Within r²SCAN+rVV10, a substitutionally disordered alloy of GeSe$_{0.896}$S$_{0.104}$ in Pnma, orthorhombic is found to have a mean atomic volume of 23.4 Å3/atom.

Within r²SCAN+rVV10, TaNbCSe$_{2}$ in P3m1, trigonal is found to have a mean atomic volume of 17.3 Å3/atom.

Within r2SCAN, a substitutionally disordered alloy of Co$_{2}$MnSi$_{0.25}$Sn$_{0.75}$ in Fm$\bar{3}$m, cubic is found to have a mean atomic volume of 12.6 Å3/atom.

C$_{24}$H$_{20}$N$_{2}$O$_{10}$Pb$_{2}$ in P$\bar{1}$, triclinic was studied in r²SCAN+rVV10, where its mean atomic volume equals 9.9 Å3/atom.

A substitutionally disordered alloy of Bi$_{0.75}$Sb$_{0.25}$ in R$\bar{3}$m, rhombohedral was studied in r²SCAN+rVV10, where its mean atomic volume equals 34.5 Å3/atom.

Ca$_{5}$AgO$_{6}$ in C2/m, monoclinic was studied in r2SCAN, where its mean atomic volume equals 13.6 Å3/atom.

Within r²SCAN+rVV10, V2O5 in P21/c is found to have a mean atomic volume of 12.2 Å3/atom. Measurements on V2O5 (Pmmn) find a volume of 12.65 Å³/atom (diffraction).

Within r2SCAN, a random alloy of Nb0.25V0.75Al3 in I4/mmm is found to have a mean atomic volume of 14.8 Å3/atom.

Within r2SCAN, rock-salt barium monoxide is found to have a mean atomic volume of 21.3 Å3/atom.

A random alloy of BeS0.492Se0.508 in F-43m was studied in r2SCAN, where its mean atomic volume equals 15.8 Å3/atom.

α-zirconium tungstate was studied in r2SCAN, where its mean atomic volume equals 17.8 Å3/atom. As measured, it has a volume of 17.44 Å³/atom (diffraction).

A random alloy of SiS1.5Se0.5 in Ibam was studied in r²SCAN+rVV10, where its mean atomic volume equals 25.4 Å3/atom.

A random alloy of Ni2Si0.25Ge0.75O4 in Fd-3m was studied in r²SCAN+U, where its mean atomic volume equals 9.8 Å3/atom.

Within r²SCAN+rVV10, HfSe$_{5}$ in Cmcm, orthorhombic is found to have a mean atomic volume of 26.0 Å3/atom.

Ca$_{4}$Te$_{3}$ in R$\bar{3}$m, rhombohedral was studied in r²SCAN+rVV10, where its mean atomic volume equals 34.5 Å3/atom.

TaNbC2 in R-3m was studied in r2SCAN, where its mean atomic volume equals 11.2 Å3/atom.

Sr$_{2}$CaO$_{3}$ in P$\bar{3}$m1, trigonal was studied in r2SCAN, where its mean atomic volume equals 16.0 Å3/atom.

Within r2SCAN, CrFeP in Pnma is found to have a mean atomic volume of 11.4 Å3/atom. Experiment gives it a volume of 11.55 Å³/atom (diffraction).

Rb$_{3}$Mg$_{2}$Br$_{7}$ in Cmmm, orthorhombic was studied in r²SCAN+rVV10, where its mean atomic volume equals 31.0 Å3/atom.

hexagonal dimanganese phosphide was studied in r2SCAN, where its mean atomic volume equals 12.4 Å3/atom. In the lab, Mn2P (P-62m) shows a volume of 12.26 Å³/atom (diffraction).

Within r²SCAN+rVV10, BaCaZn in P4/nmm, tetragonal is found to have a mean atomic volume of 35.4 Å3/atom.

Within r2SCAN, a substitutionally disordered alloy of Mn$_{0.25}$In$_{0.75}$N in P6$_{3}$mc, hexagonal is found to have a mean atomic volume of 14.6 Å3/atom.

A substitutionally disordered alloy of SrHf$_{0.625}$Zr$_{0.375}$O$_{3}$ in Pnma, orthorhombic was studied in r2SCAN, where its mean atomic volume equals 13.7 Å3/atom.

ThCs2Br8 in C2/m, #12 was studied in r²SCAN+rVV10, where its mean atomic volume equals 44.0 Å3/atom.